Simulation summary

Task: estimate the PBEsol result for HfSiO4 (I41/amd).
Answer: computed smallest direct gap 5.834 eV

Q: What does MVS give for monoclinic GeH3K (P21/m)?
A: The computed smallest direct gap is 3.208 eV.

Q: What does r2SCAN+rVV10 give for a 2D form of monoclinic O4Sn3 (P21/c) (2L)?
A: The computed smallest direct gap is 2.457 eV.

Task: estimate the HSE12 result for a monoclinic S4SnZr(100) slab (P21) (film thickness 12.5 Å).
Answer: computed smallest direct gap 1.731 eV

Q: What does HISS give for rhombohedral InLiSe2 (R-3m)?
A: The computed smallest direct gap is 2.178 eV.
Measurements on InLiSe2 (orthorhombic, Pna21) find a band gap of 2.86 eV (direct).

Task: estimate the HSE12s result for a rhombohedral KScSe2(11-20) slab (R3m) (film thickness 5.9 Å).
Answer: computed smallest direct gap 2.383 eV

Q: What does HSE06 give for the (11-20) surface of SrCaZn2Sn2 (P3m1) (4.7 Å film)?
A: The computed smallest direct gap is 0.477 eV.

Task: estimate the HISS result for a tetragonal GeHfO4(100) slab (P-421m) (film thickness 9.2 Å).
Answer: computed smallest direct gap 5.854 eV

Q: What does HSE12s give for the (100) surface of KNaLaNbO5 (P4/nmm) (5.8 Å film)?
A: The computed smallest direct gap is 4.351 eV.

Task: estimate the HSE12 result for the (100) surface of ZrTiO4 (P-421m) (9.4 Å film).
Answer: computed smallest direct gap 5.125 eV
Experiment gives bulk ZrTiO4 (alloy, Pbcn) a band gap of 3.65 eV (diffuse reflectance at room temperature).

Task: estimate the HSE06 result for a (010)-oriented film of Al5As2P3 (~8 Å thick ({110} of the parent cubic lattice), outermost As replaced by N).
Answer: computed smallest direct gap 2.213 eV

Q: What does HISS give for the (001) surface of BeP2 (C2/c) (3.7 Å film) (remark: doubtful: the gap is so narrow that the bands may be crossed or inverted)?
A: The computed smallest direct gap is 0.357 eV.

Q: What does HSEsol give for the (110) surface of M-YTaO4 (C2/c) (4.7 Å film)?
A: The computed smallest direct gap is 5.858 eV.
As measured, bulk YTaO4 (C2/c) has an optical gap of 5.0 eV (single crystal, absorption edge from Tauc plots of polarized transmittance).

Q: What does HSE06 give for the (001) surface of BiF2Cl (Cmcm) (10.8 Å film)?
A: The computed smallest direct gap is 4.665 eV.

Task: estimate the HSE06 result for the (100) surface of InGa2P3 (C2/m) (6.0 Å film).
Answer: computed smallest direct gap 1.212 eV

Q: What does HSEsol give for monoclinic Cd2PbSe4Zn (Cm)?
A: The computed smallest direct gap is 1.825 eV and the hole mass (harmonic mean over directions) is 0.461 m_e.

Q: What does HSE06 give for a monoclinic CuSbSe3Sn(010) slab (P21/m) (film thickness 4.0 Å)?
A: The computed smallest direct gap is 1.620 eV.

Q: What does TASK give for monoclinic Ca5S4Se (C2/m)?
A: The computed smallest direct gap is 4.029 eV.

Task: estimate the r2SCAN+D4 result for a tetragonal Be2CaN2(100) slab (I4/mcm) (film thickness 8.3 Å).
Answer: computed smallest direct gap 2.438 eV

Task: estimate the HSE06 result for a monoclinic Ba2MgO3(001) slab (C2/c) (film thickness 12.5 Å).
Answer: computed smallest direct gap 3.845 eV

Q: What does HSE12s give for orthorhombic Ca2FP (Pmmn)?
A: The computed smallest direct gap is 1.919 eV.

Q: What does HSE06 give for a tetragonal Ag2GeHgSe4(100) slab (I-42m) (film thickness 8.8 Å)?
A: The computed smallest direct gap is 1.098 eV.

Task: estimate the SCAN+rVV10 result for an orthorhombic Br3K2Tl(001) slab (Immm) (film thickness 13.9 Å).
Answer: computed smallest direct gap 3.954 eV

Task: estimate the r2SCAN result for a monoclinic AlGa2In2N5(100) slab (C2) (film thickness 11.1 Å).
Answer: computed smallest direct gap 0.743 eV

Task: estimate the HSEsol result for a trigonal Ba2S3Sr(10-10) slab (P-3m1) (film thickness 15.2 Å).
Answer: computed smallest direct gap 2.331 eV

Q: What does PBEsol give for the (010) surface of Cs2Zn2STe2 (C2/m) (11.0 Å film)?
A: The computed smallest direct gap is 2.046 eV.

Q: What does PBEsol give for a monoclinic AuSbSrTe3(010) slab (P21/m) (film thickness 6.6 Å)?
A: The computed smallest direct gap is 0.794 eV.

Q: What does HSEsol give for a (311) film of Li2O (about 14 Å thick, with Na for the outermost Li)?
A: The computed smallest direct gap is 2.590 eV.

Q: What does HSE06 give for a 2D form of monoclinic MoSTe3W (P21/m) (2L)?
A: The computed smallest direct gap is 1.541 eV.

Task: estimate the HSE12s result for rhombohedral F6KP (R-3).
Answer: computed smallest direct gap 10.78 eV

Task: estimate the HSE06 result for a rhombohedral ClO3Tl(11-20) slab (R3m) (film thickness 8.9 Å).
Answer: computed smallest direct gap 5.371 eV

Task: estimate the r2SCAN result for a monoclinic Ba2Li3N4Nb(001) slab (C2/c) (film thickness 4.8 Å).
Answer: computed smallest direct gap 1.651 eV